Simulation summary

CaRhSn2 in Cmcm, no. 63 by r2SCAN => net magnetic moment μ 0.00 μB per atom
Th2O(AsO4)2 in C2/m, no. 12 by PBE => density 5.33 g/cm³, energy relative to competing phases -109 meV per atom, crystal binding energy relative to isolated atoms 6.05 eV per atom
TlRhSn2S6 in C2/m, start: r²SCAN by G₀W₀@r2SCAN => smallest direct quasiparticle gap from G0W0 on top of r2SCAN 2.19 eV, energy of the minimum direct gap above E_g in r²SCAN-based G₀W₀ 0.28 eV
MnFeO3 in Cc by HSE06 => mean atomic volume 10.1 Å3/atom
Ba4CeMn3O12 in R-3m by r2SCAN linear response, mean field => molecular-field Néel point from a linear-response calculation 206 K
Na6O2Se in Fm-3m, no. 225, gap: HSE06 by the Bethe-Salpeter equation (on r2SCAN's bands, from HSE06's gap) => first optically allowed excitonic transition energy (using the HSE06 bandgap) 1.53 eV
MnC2O5 in Fdd2, no. 43 by PBE => mean atomic volume 17.7 Å3/atom
wurtzite ZnTe in P6_3mc, no. 186 by r2SCAN+rVV10 => E_f -0.53 eV per atom [experiment: ZnTe (zincblende (B3), F-43m): formation enthalpy = -120 kJ/mol (298 K)]
CuAuTe4 in P2/c, no. 13 by r2SCAN => density 7.72 g/cm³, energy relative to competing phases -10 meV per atom, crystal binding energy relative to isolated atoms 2.81 eV per atom, N(E_F) 0.05 per eV per atom [experiment: CuAuTe4 (kostovite): density = 8.43 g/cm³]
LaNiGa2 in Cmcm, no. 63 by r2SCAN+rVV10 => bulk modulus 94 GPa
BaSr5O6 in Cmmm by HSE06 => net magnetic moment μ 0.00 μB per atom
K2LiAlF6 in P4/mmm by r2SCAN => mean atomic volume 12.2 Å3/atom [experiment: K2LiAlF6 (Fm-3m): volume = 12.06 Å³/atom (diffraction)]